Calculations on monoclinic Sr2Bi3 (C2/m) with DFT (PBEsol) yield a V/N of 34.4 Å^3/atom. In the lab, Sr2Bi3 (Pnna) shows a volume of 35.03 Å³/atom (diffraction).

Calculations on Y3Cu2Al (P4/mmm) with DFT (r2SCAN) yield a ρ of 5.362 g/cm3, an average nearest-neighbor distance ⟨dNN⟩ of 3.013 angstrom, an a-axis length of 3.487 angstrom, a lattice constant c of 10.72 angstrom and an average distance from the Cu site to its 8 nearest neighbors of 3.009 angstrom.

Calculations on orthorhombic InLa2 (Cmcm) with HSEsol yield an electronic density of states near the Fermi level (within about 0.2 eV) of 0.807 states/eV per atom.

With hybrid DFT (HSE06), we obtain for B2 NiMn (Pm-3m) (remark: without LO-TO splitting) a highest phonon wavenumber at q = 0 (without LO–TO splitting) of 256 1/cm.

With SCAN, we obtain for orthorhombic ordered Hf0.5Zr0.5Ir2Ga (Cmmm) (remark: doubtful: it includes the strain energy of another functional's geometry) a formation energy referenced to the I4/mmm phases of HfIr2Ga and ZrIr2Ga of 0.614 meV atom⁻¹.

Calculations on trigonal Ba2SnS3 (P-3m1) with mBJ yield an average electron effective mass of 0.54 m0.

Calculations on monoclinic ordered MoSi0.75Ge0.25 (C2/m) with hybrid DFT (HSE06) yield a calculated E_gap of 0.00 eV.

With r2SCAN+D3(BJ), we obtain for V2S5 (C2/c) a V/N of 18.0 Å^3/atom.

With WC, we obtain for C15 ZrCo2 (uniaxial [001] strain of +1.6%) an electronic density of states near the Fermi level (within about 0.2 eV) of 1.279 states/eV per atom.

With hybrid DFT (HSE06), we obtain for tetragonal Ga2SbS4 (I4/m) ((001)-plane biaxial strain: +2.4%) a V/N of 25.5 Å^3/atom.

Calculations on ZnCd3Se4 (Amm2) with SevenNet-0 (machine-learned potential) yield a V/N of 29.6 Å^3/atom.

Calculations on tetragonal K4TlF5 (I4) with DFT (r2SCAN) (remark: doubtful: the cell's symmetry or starting geometry may have kept it from a lower structure) yield an ε∞ (isotropic average) of 2.318.

With DFT (PBEsol), we obtain for trigonal MgGeSnS3 (P3m1) a V/N of 20.3 Å^3/atom.

With hybrid DFT (HSE06), we obtain for zinc-blende mercury sulfide a calculated E_gap of 0.46 eV. Experimentally, HgS (F-43m) has an optical gap of 0.54 eV (film, absorption edge from transmission and reflection).

With PET-OMat-S (machine-learned potential), we obtain for tetragonal PdAuIn4 (P4/mmm) a heat of formation of -0.34 eV atom⁻¹.

With DFT (r2SCAN), we obtain for trigonal SnGeSiO6 (P312) (-4.5% (0001) biaxial strain, out-of-plane dimension fixed) a ΔE vs. the undeformed cell of 87.92 meV atom⁻¹ and a mean in-plane stress (negative in compression) of -36.13 GPa.